cubic CH4 (I-43m) by HSE06+D3 (remark: doubtful: two programs disagree under rVV10) → volume 9.4 Å³ per atom
Zn2SnGeAs4 (Aem2) by hybrid DFT (HSE06) (remark: doubtful: it includes the strain energy of another functional's geometry) → energy of formation -0.22 eV per atom
In2CrTeO8 (Cmmm) by PET-OMat-S (machine-learned potential) → shear modulus (Hill average) 66.89 GPa, Young's modulus (Hill average) 175.4 GPa, Poisson's ratio (Hill average) 0.311, longitudinal speed of sound in a polycrystal 6.337 km/s, transverse speed of sound in a polycrystal 3.316 km/s, elastic Debye temperature 479.5 K
trigonal Sn6GeSi5 (P3m1), +1.5% biaxial strain in the (11-20) plane by GFN1-xTB (tight binding) → volume 28.0 Å³ per atom
hexagonal Sc3CuSnSe7 (scandium copper tin selenide) (P6_3) by DFT (r2SCAN) → volume 22.4 Å³ per atom
cubic V6SnSi (vanadium tin silicide) (Pm-3) by HISS → calculated band gap 0.00 eV
monoclinic BiS2 (bismuth sulfide) (C2/m), +1.6% uniaxial strain along [001] by r2SCAN+D3(BJ) → longest distance from Bi to its first shell of neighbours 3.435 Å, mean transverse strain -0.210 %
monoclinic C4H4FN3O (P2_1/c), at 6 GPa by rVV10 (remark: doubtful: the cell isn't fully relaxed) → hole mass (harmonic mean over directions) 3.975 m_e
orthorhombic FeVO4 (iron vanadium oxide) (Cmmm) by DFT (r2SCAN) → volume 9.3 Å³ per atom [measured: FeVO4 (Cmcm): volume 11.86 Å³/atom (diffraction)]
hexagonal Y2CuAgO4 (yttrium copper silver oxide) (P-6m2) by DFT (r2SCAN) → energy of formation -2.59 eV per atom
tetragonal MgLaIrGe2 (magnesium lanthanum iridium germanide) (I-4m2), +3.6% uniaxial strain along [001], other dimensions held by DFT (r2SCAN) → mean distance to the nearest neighbour 2.737 Å, shortest distance from Ge to its first shell of neighbours 2.606 Å, longest distance from Ge to its first shell of neighbours 2.685 Å
monoclinic ScAsO4 (P2_1/c) by DFT (r2SCAN) → mean electron mass 0.53 electron masses